Simulation summary

* Ge3Si (P63mc), (10-10) surface, 13.7 Å film, hydrogen-capped: HSE06@PBE EA 3.42 eV
* CsCl-type ruthenium monosilicide, (110)-oriented surface, film thickness 12.5 Å: PBE surface energy σ 1.60 J m⁻²
* Ti2CrN3 (No. 71): PET-OMat-S (machine-learned potential) isotropic shear modulus μ (Hill approximation) 132.2 GPa, Hill-averaged Young's modulus 335.2 GPa, Poisson's ratio (Voigt–Reuss–Hill average) 0.268, longitudinal wave velocity of the polycrystalline aggregate 8.605 km s⁻¹, isotropic aggregate VS 4.843 km s⁻¹, elastic Debye temperature θD 762.3 K
* CoNiSi4 (No. 166): PW91 density of states within about 0.4 eV of the Fermi energy 0.188 states/eV per atom
* TiHfCN (No. 160), point defect B(C), 1 out of 7: PBEsol substitution energy 1.01 eV
* chalcopyrite CuInSe2 (I-42d), (110) surface, 8.2 Å film: PBEsol EA 4.38 eV [observed: CuInSe2 (chalcopyrite, I-42d): electron affinity 4.48 eV]
* KLi (No. 221): PBEsol crystallographic density Dx 0.864 g/cm³, average distance from each atom to its closest neighbor 3.859 Å, mean nearest-neighbour (NN) distance of potassium for a coordination number of 8 3.859 Å, mean nearest-neighbour (NN) distance of lithium for a coordination number of 8 3.859 Å
* fluorite-type platinum dialuminide (No. 225), neutral point defect V(Pt), 24-atom simulation cell, Pt-rich chemical potentials: r2SCAN defect formation energy 4.10 eV
* GeSiO4 (No. 20), (110)-oriented surface, film thickness 14.9 Å: PBE0@PBE EA 3.01 eV
* InGaS2 (R3m): PBE+D3(BJ) calculated minimum direct band gap 0.935 eV
* MoAg (No. 11), (010)-oriented surface, film thickness 8.2 Å: r2SCAN+SOC density of states within about 0.2 eV of the Fermi energy 0.555 states/eV per atom
* Co2HfSi2 (No. 139), (100)-oriented surface, film thickness 5.5 Å: PBE work function Φ 4.29 eV
* MgPb3I8 (No. 10), 2D sheet, 1 ML: PBE0@PBE calculated bandgap energy 4.08 eV
* Bi2InSbTe3Se3, neutral point defect Se(Te) (next to 1 Bi and 2 In) in a sheet, simulation box of 20 atoms: PBE calculated widest DOS gap near the Fermi level EF 0.644 eV, calculated HOMO-LUMO energy gap ΔEHL 0.644 eV
* Ga4AlAs5 (No. 44): PET-MAD-S 1.6 (machine-learned potential) average volume per atom 22.8 Å³/atom
* LaMg2Al3 (No. 191): PBEsol cell length a 5.697 Å, c-axis lattice parameter 4.588 Å
* GeSi3C3Sn (No. 156): PBE incompressibility 128 GPa
* Hf2S2SeTe (P3m1), I substituting for Te, 1 in 4: r2SCAN+D3(BJ) substitution energy -0.18 eV
* Ti3NbAl2C2 (No. 156): PBE density of states within about 0.4 eV of the Fermi energy 0.359 states/eV per atom
* TiZn, slab cut parallel to the (110) plane, thickness ≈ 9 Å, Al substituted for the outermost Zn: PBE net magnetization 0.18 Bohr magnetons per atom
* cuprite (dicopper oxide), neutral point defect V(Cu), 24-atom simulation cell, O-rich chemical potentials: PBEsol defect formation energy -0.20 eV
* GaAl2PAs2 (No. 156), (11-20)-oriented surface, film thickness 4.0 Å: LDA EA 3.98 eV
* tungsten disulphide (No. 194), 2D sheet, 2 ML: rev-vdW-DF2 EA 4.05 eV [observed: WS2 (R3m): electron affinity 3.62 eV (film, 1 layer, inverse photoemission with UPS)]
* Mo3CrN4 (No. 187): r2SCAN density of states within about 0.4 eV of the Fermi energy 0.534 states/eV per atom